Within MACE-MPA-0 (machine-learned potential), TiTaGe₂ (Pmm2) (+1% biaxial strain in the (100) plane) is found to have a strain energy per atom of 1.618 meV atom⁻¹ and a mean in-plane stress σ_∥ (positive = tensile) of 1.642 GPa.
Within DFT-PBE, Sr₂BiAsO₆ (I4/m) (-4.5% biaxial strain in the (001) plane) is found to have a CBM effective mass of 0.55 m₀.
Within PET-OMat-S+D3(BJ) (machine-learned potential), ordered Sc₀.₄In₀.₄Ga₀.₂N (R3m) (+1.5% biaxial strain in the (0001) plane, other dimensions held) is found to have a strain energy per atom of 7.514 meV atom⁻¹ and a mean in-plane stress σ_∥ (positive = tensile) of 6.685 GPa.
Within rSCAN, zinc-blende GaAs (F-43m) is found to have an atomic volume of 22.9 Å3/atom. When it is measured, the volume is 22.59 Å³/atom (diffraction).